DFT results

According to r2SCAN+D3(BJ), Se2F in P1 has a calculated widest gap near the Fermi level of 1.284 eV and a calculated gap between filled and empty levels of 1.284 eV. According to DFT-HSE06, t-zirconia has a calculated widest gap near the Fermi level of 5.742 eV and a calculated gap between filled and empty levels of 5.742 eV. Experimentally, it has a band gap of 5.8 eV (tetragonal). According to DFT-PBEsol, Br substituting for S (site 6 of 7) in a sheet of Hf5S7Se3 (1 in 14) has a calculated widest gap near the Fermi level of 0.737 eV and a calculated gap between filled and empty levels of 0.000 eV. At the DFT-HSE06 level, FrLiMgTe2 in I-4m2 shows a calculated widest gap near the Fermi level of 3.080 eV and a calculated gap between filled and empty levels of 3.080 eV. At the HSE06+D3(BJ) level, Te substituting for S (4-fold site) in Bi2OS2 in Cmme (1 in 12) shows a calculated widest gap near the Fermi level of 1.056 eV and a calculated gap between filled and empty levels of 1.056 eV. Experimentally, undoped Bi2OS2 (tetragonal layered, CeOBiS2 type, P4/nmm) has a band gap of 0.99 eV (powder, diffuse reflectance). According to DFT-HSE06, a neutral Sb interstitial in Al5P3Sb2 in Imm2 (50-atom cell) has a calculated widest gap near the Fermi level of 0.828 eV and a calculated gap between filled and empty levels of 0.000 eV. At the DFT-HSE06 level, Sn substituting for Sb in Ga4P3Sb in P1 (1 in 4) shows a calculated widest gap near the Fermi level of 0.339 eV and a calculated gap between filled and empty levels of 0.000 eV. At the r2SCAN+D4 level, Bi incorporated on the Te sublattice (Bi_Te) (site 1 of 4) in ordered In0.25Al0.75Te in P63mc, No. 186 (1/24 substitution) (remark: doubtful: the moment doesn't fit the electron count, so bands are partly filled on this k-mesh) shows a calculated widest gap near the Fermi level of 0.587 eV and a calculated gap between filled and empty levels of 0.000 eV. According to DFT-HSE06, a neutral O vacancy defect (Vac_O) (site 5 of 8) in Ti3SiO8 in Cm, No. 8 (36-atom supercell) has a calculated widest gap near the Fermi level of 2.462 eV and a calculated gap between filled and empty levels of 1.965 eV. According to TASK, Pb incorporated on the Mg sublattice (Pb_Mg) in MgO2 (magnesium peroxide) in Pa-3, No. 205 (1/16 substitution) has a calculated widest gap near the Fermi level of 3.604 eV and a calculated gap between filled and empty levels of 3.604 eV. In experiments on MgO2 (Pa-3), the optical gap is 4.41 eV (nanostructure, UV-Vis absorption). According to HSEsol, Cl incorporated on the S sublattice (Cl_S) (next to 1 Cr and 2 In) in a sheet of InCrS3 (1/12 substitution) (remark: doubtful) has a calculated widest gap near the Fermi level of 1.442 eV. According to DFT-r2SCAN, a neutral As vacancy defect (Vac_As) in RbK2Cu3As2 in R-3m, No. 166 (32-atom supercell) has a calculated widest gap near the Fermi level of 1.046 eV and a calculated gap between filled and empty levels of 0.000 eV. According to LAK, a neutral S vacancy defect (Vac_S) (next to 3 Cd and 1 Mg) in Mg2Cd3HgS6 in Cm, No. 8 (36-atom supercell) has a calculated widest gap near the Fermi level of 1.972 eV and a calculated gap between filled and empty levels of 1.972 eV. At the DFT-r2SCAN level, Se incorporated on the O sublattice (Se_O) (next to 1 Ga and 2 Ge) in alpha-Ga4GeO8 (1/24 substitution) shows a calculated widest gap near the Fermi level of 2.544 eV and a calculated gap between filled and empty levels of 2.544 eV. At the DFT-HSE06 level, tetragonal scheelite bismuth vanadate in I41/a, No. 88 shows a calculated widest gap near the Fermi level of 3.296 eV and a calculated gap between filled and empty levels of 3.296 eV. According to DFT-r2SCAN, Mg3Cd2ZnSe6 in P3m1 has a calculated widest gap near the Fermi level of 1.716 eV and a calculated gap between filled and empty levels of 1.716 eV. At the DD-r2SCANH level, neutral interstitial Si (Si_i) in In2SiO5 in P-1, No. 2 (32-atom supercell) shows a calculated widest gap near the Fermi level of 2.959 eV and a calculated gap between filled and empty levels of 2.959 eV. According to DFT-PBEsol, neutral antisite Si on the Li sublattice (Si_Li) in Li2SrSiO4 (lithium strontium orthosilicate) in I-42m, No. 121 (32-atom supercell) (remark: doubtful) has a calculated widest gap near the Fermi level of 1.628 eV. According to DFT-HSE06, a neutral O vacancy defect (Vac_O) (site 3 of 7) in LiBi4Nb3O14 in C2/c, No. 15 (44-atom supercell) has a calculated widest gap near the Fermi level of 2.081 eV and a calculated gap between filled and empty levels of 1.664 eV. Experimentally, undoped LiBi4Nb3O14 (C2/c) has a band gap of 3.0 eV. At the evGW0@r2SCAN level, ordered Ga0.25Al0.75P0.25As0.75 in Pmm2, No. 25 shows a calculated widest gap near the Fermi level of 1.739 eV and a calculated gap between filled and empty levels of 1.739 eV. According to DFT-HSE06, triclinic copper tungstate in P-1, No. 2 (remark: not the ground state; doubtful) has a calculated widest gap near the Fermi level of 2.929 eV. In the lab, CuWO4 (P-1) shows a band gap of 2.3 eV (triclinic, wolframite-related, 300 K, optical absorption). According to DFT-PBEsol, a neutral N vacancy (site 1 of 7) in YSc5AlN7 in Cm (28-atom cell) has a calculated widest gap near the Fermi level of 0.588 eV and a calculated gap between filled and empty levels of 0.000 eV. At the DFT-HSE06 level, Sb substituting for P (site 1 of 4) in In6GaP4As3 in P1 (1 in 8) shows a calculated widest gap near the Fermi level of 0.791 eV and a calculated gap between filled and empty levels of 0.791 eV. At the r2SCAN+D3(BJ)-ATM level, Cl incorporated on the O sublattice (Cl_O) in ScAl2CNO in R-3m, No. 166 (1/8 substitution) (remark: doubtful) shows a calculated widest gap near the Fermi level of 0.365 eV. According to DFT-HSE06, Al incorporated on the Hg sublattice (Al_Hg) (site 2 of 2) in ordered Hg0.25Zn0.75Se0.25Te0.75 in R3m, No. 160 (16.7% Al substitution) has a calculated widest gap near the Fermi level of 0.851 eV and a calculated gap between filled and empty levels of 0.000 eV. At the DFT-HSE06 level, Ga incorporated on the B sublattice (Ga_B) in β-ytterbium borate (1/8 substitution) (remark: 4f levels left out) shows a calculated widest gap near the Fermi level of 6.556 eV and a calculated gap between filled and empty levels of 6.556 eV. According to DFT-HSE06, B incorporated on the Ga sublattice (B_Ga) (site 2 of 2) in CaGa4O7 in C2/c, No. 15 (1/16 substitution) has a calculated widest gap near the Fermi level of 4.506 eV and a calculated gap between filled and empty levels of 4.506 eV. At the DD-r2SCANH level, S incorporated on the Se sublattice (S_Se) in SeO2 (selenium dioxide) in P212121, No. 19 (1/8 substitution) shows a calculated widest gap near the Fermi level of 5.676 eV and a calculated gap between filled and empty levels of 5.676 eV. According to HISS, orthorhombic perovskite lanthanum gallate has a calculated widest gap near the Fermi level of 6.656 eV and a calculated gap between filled and empty levels of 6.656 eV. In the lab, it shows a band gap of 4.4 eV (orthorhombic perovskite). At the DFT-HSE06 level, Ga incorporated on the Sn sublattice (Ga_Sn) (site 1 of 3) in ordered Sn0.3Ge0.1Si0.6 in Cm, No. 8 (1/9 substitution) shows a calculated widest gap near the Fermi level of 0.450 eV and a calculated gap between filled and empty levels of 0.000 eV. At the GW (G0W0@r2SCAN) level, Ag substituting for Na (5-fold site) in Na2MnP2O7 in P-1 (1 in 8) shows a calculated widest gap near the Fermi level of 5.481 eV and a calculated gap between filled and empty levels of 5.481 eV. According to DFT-PBEsol, Se substituting for Li in Li2O in Fm-3m (1 in 16) has a calculated widest gap near the Fermi level of 2.345 eV and a calculated gap between filled and empty levels of 0.000 eV. Measurements on undoped Li2O (Fm-3m) find an optical gap of 6.6 eV (optical absorption).